Simulation summary

Formula	Symmetry	System	experiment	Functional	Remark	Result
Ti2VMoS8	Pmm2	-	-	r²SCAN+rVV10	-	reflectance R at λ = 589 nm 35.76 %; real refractive index (589 nm) 3.623; real refractive index (193 nm) 1.383; Im(ñ) at 193 nm 2.057
Cs4Pb2Cl4IBr3	Amm2	-	-	HSE	-	reflectance R at λ = 589 nm 9.473 %; real refractive index (589 nm) 1.889; Im(ñ) at 589 nm 0.000; real refractive index (193 nm) 1.738
BS	Fmm2	lattice fixed to that of BSe	-	r²SCAN+rVV10	-	reflectance R at λ = 589 nm 19.27 %; real refractive index (589 nm) 2.565; Im(ñ) at 589 nm 0.000; real refractive index (193 nm) 3.632; Im(ñ) at 193 nm 2.805
calcium zinc arsenide CaZn2As2	P4/nmm	-	-	r²SCAN	-	reflectance R at λ = 589 nm 42.29 %; real refractive index (589 nm) 3.367; Im(ñ) at 193 nm 1.902
intermetallic Nb5W4Co	P4/mmm	-	-	BEEF-vdW	-	reflectance R at λ = 589 nm 60.76 %; real refractive index (589 nm) 3.070; Im(ñ) at 589 nm 3.838; real refractive index (193 nm) 0.965; Im(ñ) at 193 nm 3.006
Ru4IrPtNi2Al8	Fmm2	-	-	LAK	-	reflectance R at λ = 589 nm 49.66 %; real refractive index (589 nm) 2.661; Im(ñ) at 589 nm 2.783; real refractive index (193 nm) 2.318; Im(ñ) at 193 nm 1.573
rhombohedral double perovskite Ba2BiSbO6	-	+1% (0001) biaxial strain	-	G0W0+BSE	-	reflectance R at λ = 589 nm 15.78 %; real refractive index (589 nm) 2.318
intermetallic PtCu3	Pmm2	uniaxial ε_[010] = -3%, ε⊥ = 0	-	r²SCAN	-	reflectance R at λ = 589 nm 61.83 %; real refractive index (589 nm) 2.523; Im(ñ) at 589 nm 3.746; real refractive index (193 nm) 1.371; Im(ñ) at 193 nm 1.703
zirconium ruthenium carbide Zr2Ru6C	Fm-3m	-	-	r²SCAN	-	reflectance R at λ = 589 nm 49.64 %; real refractive index (193 nm) 1.439; Im(ñ) at 193 nm 2.781
potassium palladium selenide K2PdSe2	Cmc21	lattice fixed to that of K2PdS2	-	HSE	doubtful	reflectance R at λ = 589 nm 20.73 %; Im(ñ) at 589 nm 0.000
Ga3Al3N4As2	P3m1	lattice fixed to that of Ga3Al3N4P2	-	GGA-PBEsol	doubtful	reflectance R at λ = 589 nm 16.46 %; real refractive index (589 nm) 2.290; Im(ñ) at 589 nm 0.376
intermetallic Pt5Cu	P4/mmm	-	-	r²SCAN	-	reflectance R at λ = 589 nm 76.80 %; real refractive index (589 nm) 2.013; Im(ñ) at 589 nm 5.062; real refractive index (193 nm) 1.381; Im(ñ) at 193 nm 1.339
antiperovskite Sr3SnO	-	biaxially strained by -3% in the (001) plane, cell otherwise fixed	-	AM05	-	reflectance R at λ = 589 nm 39.11 %; real refractive index (589 nm) 3.340; Im(ñ) at 589 nm 1.762; real refractive index (193 nm) 0.956; Im(ñ) at 193 nm 1.412
Y4P3Bi	Pm-3m	at 0.5 GPa	-	GGA-PBEsol	-	reflectance R at λ = 589 nm 37.60 %; real refractive index (589 nm) 3.138; Im(ñ) at 589 nm 1.730; real refractive index (193 nm) 1.605; Im(ñ) at 193 nm 2.167
intermetallic AuZn5	F-43m	-	-	GGA-PBEsol	-	reflectance R at λ = 589 nm 77.42 %; real refractive index (589 nm) 3.105; Im(ñ) at 193 nm 1.939
Mn2TaNbO8	P2	-	-	r²SCAN	-	reflectance R at λ = 589 nm 20.43 %; real refractive index (589 nm) 2.627; Im(ñ) at 589 nm 0.227; real refractive index (193 nm) 1.858; Im(ñ) at 193 nm 1.387
calcium magnesium silicide Ca2Mg5Si3	P4mm	-	-	GGA-PBEsol	-	reflectance R at λ = 589 nm 57.29 %; real refractive index (589 nm) 3.665; Im(ñ) at 589 nm 3.545; real refractive index (193 nm) 0.511; Im(ñ) at 193 nm 1.864
intermetallic Mg4CuGa	I422	under 6 GPa	-	GGA-PBEsol	-	reflectance R at λ = 589 nm 80.72 %; real refractive index (589 nm) 1.628; Im(ñ) at 589 nm 5.183; real refractive index (193 nm) 0.339; Im(ñ) at 193 nm 1.689
intermetallic AuPd2SnBi	P3m1	-	-	SCAN+rVV10	-	reflectance R at λ = 589 nm 68.75 %; real refractive index (589 nm) 2.458; Im(ñ) at 589 nm 4.416; real refractive index (193 nm) 0.909; Im(ñ) at 193 nm 1.555
intermetallic Ti3Nb3Pd2	R32	-	-	MS0	-	reflectance R at λ = 589 nm 70.23 %; real refractive index (589 nm) 2.840; Im(ñ) at 589 nm 4.839; real refractive index (193 nm) 1.158; Im(ñ) at 193 nm 2.533
Ga4Al2N5P	Cm	at 2 GPa	-	GGA-PBEsol	-	reflectance R at λ = 589 nm 22.34 %; real refractive index (589 nm) 2.785; Im(ñ) at 589 nm 0.135; real refractive index (193 nm) 2.712; Im(ñ) at 193 nm 1.956
intermetallic ScTiCu4Ga2	P4/mmm	-	-	GGA-PBEsol	-	reflectance R at λ = 589 nm 61.58 %; real refractive index (589 nm) 2.466; Im(ñ) at 589 nm 3.696; real refractive index (193 nm) 1.003; Im(ñ) at 193 nm 2.499
Ge5SnSe4Te2	Pmm2	-	-	rMS-RPBEl	-	reflectance R at λ = 589 nm 57.79 %; real refractive index (589 nm) 4.355; Im(ñ) at 589 nm 3.549; real refractive index (193 nm) 0.786; Im(ñ) at 193 nm 2.092
intermetallic WPtCu	I4mm	-	-	r²SCAN	-	reflectance R at λ = 589 nm 51.44 %; real refractive index (589 nm) 3.391; real refractive index (193 nm) 1.433; Im(ñ) at 193 nm 2.405
Zr2Al3	Fdd2	-	-	r²SCAN	-	reflectance R at λ = 589 nm 51.02 %; real refractive index (589 nm) 3.355; Im(ñ) at 589 nm 2.903; real refractive index (193 nm) 1.675; Im(ñ) at 193 nm 2.733
niobium cobalt nickel silicide Nb3Co2NiSi3	P3m1	-	-	TM	-	reflectance R at λ = 589 nm 52.67 %; real refractive index (589 nm) 4.983; Im(ñ) at 589 nm 2.514; real refractive index (193 nm) 1.470; Im(ñ) at 193 nm 2.618
Cu5Al2	I4/mmm	at 2.5 GPa	-	GGA-PBEsol	-	reflectance R at λ = 589 nm 65.53 %; real refractive index (589 nm) 1.359; Im(ñ) at 589 nm 3.195; real refractive index (193 nm) 1.260; Im(ñ) at 193 nm 1.948
lanthanum iridium rhodium germanide La2Ir3RhGe4	P-4m2	-	-	r²SCAN	-	reflectance R at λ = 589 nm 49.98 %; real refractive index (589 nm) 2.578; Im(ñ) at 589 nm 2.795; real refractive index (193 nm) 2.126; Im(ñ) at 193 nm 1.976
nickel oxide NiO	P3m1	-	NiO (Fm-3m): refractive index = 2.37 (at 671 nm)	GGA-PBEsol	-	reflectance R at λ = 589 nm 67.49 %; real refractive index (589 nm) 1.181; Im(ñ) at 589 nm 3.126; real refractive index (193 nm) 1.508; Im(ñ) at 193 nm 1.155
intermetallic Re6CoNi	P-6m2	lattice fixed to that of Cu6CoNi	-	GGA-PBEsol	-	reflectance R at λ = 589 nm 70.61 %; real refractive index (589 nm) 3.846; Im(ñ) at 589 nm 5.373; real refractive index (193 nm) 1.694; Im(ñ) at 193 nm 3.279
intermetallic AgPt	P4/mmm	-	-	GGA-PBEsol	-	reflectance R at λ = 589 nm 66.62 %; real refractive index (589 nm) 1.988; Im(ñ) at 589 nm 3.860; real refractive index (193 nm) 1.342; Im(ñ) at 193 nm 1.429
S	R-3m	under 1.5 GPa	S (α, orthorhombic, Fddd) at ambient pressure: refractive index = 2.0377 (at 589 nm, orthorhombic)	rev-vdW-DF2	-	reflectance R at λ = 589 nm 53.76 %; real refractive index (589 nm) 1.725; Im(ñ) at 589 nm 2.738; real refractive index (193 nm) 2.396; Im(ñ) at 193 nm 1.158